Calculations on Y5Te (Cm) with DFT (r2SCAN) yield an Y 4d orbital occupancy per atom of 2.1, an occupied Y 4d band center relative to the Fermi level of -1.09 eV, a Te 5s orbital occupancy per atom of 1.6, an occupied Te 5s band center relative to the Fermi level of -12.44 eV, a Te 5p orbital occupancy per atom of 4.4 and an occupied Te 5p band center relative to the Fermi level of -4.24 eV.

Calculations on LaCoIrP2 (I-4m2) with DFT (r2SCAN) yield a bare plasma frequency ω_pl of 2.91 eV, an rms band velocity at the Fermi level of 3.17 ×10⁵ m/s, a ρ·λ of 21.5 ×10⁻¹⁶ Ω m², a smallest intraband plasma frequency of 2.78 eV, a maximum plasma energy ħω_p of 2.97 eV and a ρ × λ (best axis) of 21.5 ×10⁻¹⁶ Ω m².

With DFT (r2SCAN), we obtain for Sr4Mg3Zn2 (C2/m) an interband imaginary permittivity ε″ at 0.5 eV of 96, an interband imaginary permittivity ε″ at 0.75 eV of 53, an interband imaginary permittivity ε″ at 1 eV of 33, an interband imaginary permittivity ε″ at 1.25 eV of 21, an interband imaginary permittivity ε″ at 1.5 eV of 14 and an interband imaginary permittivity ε″ at 2 eV of 8.5.

With DFT (r2SCAN), we obtain for LaY2Al2 (P4/mbm) a L* of 75, an a* coordinate in CIELAB color space of 1, a b* (CIELAB color) of 0.00 and a C* (CIELAB color) of 1.

With DFT (r2SCAN), we obtain for SrLa4Au5 (P4/mmm) a reflectance trough wavelength of 390 nm and a dip reflectance of 21 %.

Calculations on Ba4Cu3Al (Pmm2) with DFT (r2SCAN) yield a D(E_F) of 0.91 per eV per atom.

Measurements on PdTe2 (Cd(OH)2 (C6) type, P-3m1) find a density of 8.33 g/cm³ (single crystal, pycnometry). Measurements on PdTe2 (trigonal layered CdI2-type, P-3m1) find a bulk modulus of 62.9 GPa (powder, 300 K, high-pressure XRD). Calculations on palladium ditelluride (Cmc2_1) with r2SCAN+rVV10 yield an elastic shear modulus of 14.0 GPa, a Young's modulus of 38.4 GPa, a Poisson's ratio ν of 0.37, a crystal density of 7.81 g cm⁻³, a bulk modulus under hydrostatic loading of 45.7 GPa and a universal anisotropy factor A_U of 3.4.

Calculations on C14H16N10O8S2 (P-1) with r2SCAN + SOC yield a spin splitting of the valence band of 0.00 meV, a valence-band linear Rashba/Dresselhaus spin-splitting coefficient of 0.00 eV Å, a conduction-band spin splitting of 0.00 meV and a k-linear conduction-band spin-splitting coefficient of 0.00 eV Å.

With r2SCAN+rVV10, we obtain for La3ZnN (P4/mbm) a N 2p orbital occupancy per atom of 3.9 and an occupied N 2p band center relative to the Fermi level of -3.00 eV.

With DFT (r2SCAN), we obtain for LuInO3 (Pnma) a conduction-band effective mass along a of 0.34 m_e, an electron mass parallel to the c-axis of 0.34 m_e and a m_e*[010] of 0.36 m_e.

With DFT (r2SCAN), we obtain for PtIn3Ga (C2/m) a Fermi-level density of states g(E_F) in the presence of SOC of 0.37 per eV per atom.

With r2SCAN+U+rVV10, we obtain for PbFe2Cl8 (C2/m) a magnetic moment per atom of 0.0 μB/atom.